Calculations on NbTiSiGe [Pmmm] with GGA-PBE yield a volume of 16 Å³ per atom.

Calculations on Rb2InCuCl6 [Fm-3m] with PET-OMat-S (machine-learned potential) yield a volume of 27 Å³ per atom.

Measurements on unstrained SiO2 (P6222) find a volume of 13.23 Å³/atom (diffraction). With PET-OMAD-S (machine-learned potential), we obtain for hexagonal SiO2 (silica) [P6_222] (-1.5% uniaxial strain along [1-100]) a volume of 14 Å³ per atom.

In experiments on PtP2 (Pa-3), the volume is 15.40 Å³/atom (diffraction). With PBE+D3(BJ), we obtain for trigonal PtP2 (platinum diphosphide) [P-3m1] a volume of 14 Å³ per atom.